{"formula": "δ′-NbN", "sg": "P63/mmc", "case": "+2% biaxial strain in the (0001) plane", "xc": "PBEsol", "volume [Å³ per atom]": 10.7, "measured": "unstrained NbN (P63/mmc): volume 10.55 Å³/atom (diffraction)"}
{"formula": "PtAu", "sg": "P4/mmm", "case": "-0.5% biaxial strain in the (110) plane", "xc": "PBE", "volume [Å³ per atom]": 16.8}
{"formula": "MnCl2", "sg": "P-3m1, #164", "xc": "LDA", "remark": "not the ground state", "volume [Å³ per atom]": 20.5}
{"formula": "CoNi3Si8", "sg": "Pmmm, #47", "case": "ε_biax = +0.75% in the (001) plane", "xc": "r2SCAN", "volume [Å³ per atom]": 12.9}
{"formula": "Li6Pb5Al", "sg": "P3m1, #156", "xc": "PBE", "volume [Å³ per atom]": 22.5}
{"formula": "AlSn2N", "sg": "P63/mmc", "xc": "PET-OMAD-S (machine-learned potential)", "volume [Å³ per atom]": 18.2}
{"formula": "InGaO3", "sg": "R32, #155", "case": "ε_biax = -2.4% in the (0001) plane", "xc": "PBE", "volume [Å³ per atom]": 11.3, "measured": "unstrained InGaO3 (P63/mmc): volume 11.42 Å³/atom (diffraction)"}
{"formula": "ScY2AlO6", "sg": "R3, #146", "xc": "PBE", "volume [Å³ per atom]": 12.4}